Ta$_2$TiSiC$_4$ (P3m1)
functional: DFT (r2SCAN)
average volume per atom: 12.9 Å³ per atom

CuAgB$_2$S$_4$ (I-4)
functional: DFT-LDA
average volume per atom: 14.4 Å³ per atom

ZrTaSi (I4/mmm)
functional: r2SCAN+SOC
average volume per atom: 18.1 Å³ per atom

α-lead dioxide
functional: MACE-MPA-0 (machine-learned potential)
average volume per atom: 14.4 Å³ per atom
expt.: volume = 13.49 Å³/atom (diffraction)